* alpha-Si3N4 in P31c, no. 159, under +4.5% shear between [0001] and [11-20]: evGW@r2SCAN calculated smallest direct gap 6.804 eV; vs expt.: unstrained Si3N4 (P31c): optical gap 5.6 eV (powder, diffuse reflectance edge)